Task: estimate the DFT (PBEsol) result for rock-salt SnTe.
Answer: V/N 31.0 Å^3/atom
Experimentally, SnTe (Fm-3m) has a volume of 31.45 Å³/atom (diffraction).